First-principles data

crystal	symmetry	system	method	remark	result	measured
Sn6Si3Ge	Cm	-	PET-OMAD-S (machine-learned potential)	-	formation energy from the elements 0.09 eV atom⁻¹	-
Al2Te3	#109	Zn_Al, 1/12 substitution	r2SCAN+rVV10	-	calculated maximum gap around the Fermi energy 1.664 eV; calculated HOMO-LUMO gap 0.000 eV	undoped Al2Te3 (phase not stated): band gap = 2.5 eV
Cd5Zn2Te7	#160	Vac_Cd^{0} (site 1 of 5), 42-atom cell, μi = μi(pure element)	PET-OMat-S+D3(BJ) (machine-learned potential)	-	E_form 1.92 eV	-
Ti3Ir	Fm-3m	(110) surface, 8.8 Å film	DFT-HSE06	-	calculated bandgap 0.00 eV	bulk Ti3Ir (Pm-3n): band gap = 0 eV (a metal, no gap)
Sc3Ir2Sn	P4/mmm	-	vdW-DF3-opt2	doubtful: it includes the strain energy of another functional's geometry	formation energy from the elements -0.92 eV atom⁻¹	-
Co8NiAg	#156	-	DFT-HSE06	-	formation energy from the elements -0.06 eV atom⁻¹	-
Nb3Mo2CrN6	C2/m	-	MVS	not the ground state; doubtful	DOS near EF (about ±0.4 eV) 0.453 states/eV per atom	-
Ti6NO2	P-31m	-	PBEsol+U	-	DOS near EF (about ±0.2 eV) 0.640 states/eV per atom	-
SmCu2Sn2 (100)	#129	4.4 Å thick layer	PET-OMat-S (machine-learned potential)	-	surface energy γ 0.82 J/m^2	-
Ta4PtNi (101)	#124	3.9 Å thick layer	DFT-r2SCAN	-	⟨dNN⟩ 2.545 Å; slab thickness between the outermost nuclei 2.288 Å; separation of the closest pair of atoms 2.446 Å	-
LiTlCl4	C2/m	sheet, 2 layers	optB86b-vdW	-	ionisation energy 8.17 eV	-
ordered InP0.6Sb0.4	#5	-	DFT-r2SCAN	-	calculated bandgap 0.49 eV	-
Fe4Pt	#87	Zn_Pt, 1/5 substitution	BEEF-vdW	-	DOS near EF (about ±0.4 eV) 0.713 states/eV per atom; spin polarisation in the vicinity of the Fermi level -47.15 %; total spin moment per cell 54.57 μ_B; largest local spin magnetic moment μ_spin 2.693 μ_B	-
α-P3N5	#15	O_N (site 2 of 3), 1/20 substitution	DFT-PBEsol	-	ΔE_sub -0.14 eV	-
K2NaFeO3	#67	N_O (next to 1 Fe), 1/12 substitution	AM05	doubtful	calculated maximum gap around the Fermi energy 0.397 eV	-
YAl3O6 (001)	#15	10.2 Å thick layer	TM	doubtful: it includes the strain energy of another functional's geometry	surface energy γ 1.60 J/m^2	-
MgLaCuGa	#216	-	DFT-r2SCAN	-	DOS near EF (about ±0.4 eV) 0.405 states/eV per atom	-
MnHgTe2	#166	In_Hg, 1/7 substitution	optB86b-vdW	-	DOS near EF (about ±0.4 eV) 0.560 states/eV per atom; spin polarisation in the vicinity of the Fermi level -4.06 %; total spin moment per cell 23.06 μ_B; largest local spin magnetic moment μ_spin 3.271 μ_B	-
TlNiO3 (100)	#62	5.3 Å thick layer	PBEsol+DMFT	-	highest long-lived on-site d-electron moment in the paramagnetic (PM) phase 0.963 μ_B; largest instantaneous d-shell moment m_inst 1.380 μ_B	-
Bi2PoSe2	#160	-	r2SCAN+D3(BJ)	-	cell parameter a 4.257 Å; length of lattice vector c 29.79 Å; crystal density 8.363 g cm⁻³; ⟨dNN⟩ 3.001 Å; average layer spacing d_avg 9.929 Å	-
orthorhombic ZnSiN2	#33	Mn_Si, 1/8 substitution	DFT-PBEsol	-	ΔE_sub 4.03 eV	-
TaNb6 (100)	#139	6.5 Å thick layer	HISS	doubtful: the cells may differ in a second way, such as a distortion that only some of them made, so their differences needn't come from the stated change	DOS near EF (about ±0.2 eV) 0.839 states/eV per atom	-
ZrTiS2Se2	#10	-	HSE06+D3(BJ)	-	VRH shear modulus G 35.56 GPa; isotropic Young's modulus in the Voigt–Reuss–Hill (VRH) scheme 85.19 GPa; polycrystalline Poisson's ratio ν (Hill average) 0.198	-
tetragonal PbTiO3	-	Ta_Pb, 1/8 substitution	OFR2	doubtful	total spin moment per cell 0.111 μ_B; largest local spin magnetic moment μ_spin 0.016 μ_B	-
CaIrO3-type MnGeO3	-	Ge_Mn^{0}, 30-atom cell, μi = μi(pure element)	r2SCAN-L	not the ground state; doubtful: it includes the strain energy of another functional's geometry	E_form 1.84 eV	-
K2BaMo2O8	#166	Nb_Mo, 1/4 substitution	DFT-HSE06	-	calculated maximum gap around the Fermi energy 4.212 eV; total spin moment per cell 1 μ_B; largest local spin magnetic moment μ_spin 0.322 μ_B	-
HfZr2TiSe8	#156	-	GW (G₀W₀@r2SCAN)	-	calculated maximum gap around the Fermi energy 0.702 eV; calculated HOMO-LUMO gap 0.702 eV	-
Hf2Se3Te	P3m1	As substituting for Te (site 1 of 2), 1 in 8	DFT-r2SCAN	-	DOS near EF (about ±0.4 eV) 0.129 states/eV per atom	-
AlBN$_{2}$	Imm2, orthorhombic	substitutional Zn impurity at the B site (site 1 of 3), 25% Zn substitution	mTASK	doubtful	total spin moment per cell 0.032 μ_B; largest local spin magnetic moment μ_spin 0.027 μ_B	-
Be2Hg8Se6TeS3	C2	-	DFT-HSE06	doubtful: it includes the strain energy of another functional's geometry	mixing enthalpy with respect to Imm2 BeHg4Se3Te2 and Imm2 BeHg4Se3S2 4.623 meV atom⁻¹	-
LaYSn2	#6	-	r2SCAN+SOC	-	calculated bandgap 0.00 eV	-
Ba2Pt8As	#8	Vac_Pt^{0} (next to 1 As and 7 Pt), 33-atom cell, μi = μi(pure element)	DFT-HSE06	doubtful: it includes the strain energy of another functional's geometry	E_form 1.93 eV	-